Benchmark for ErMnO3 (P63cm)

Lattice constant a. Calculations give 6.155 Å with PBE+U. Experiment gives 6.112 Å (293 K, diffraction), 6.115 Å (hexagonal, LuMnO3 type, 298 K, cooled from 1100 °C, X-ray diffraction) and 6.112 Å (hexagonal).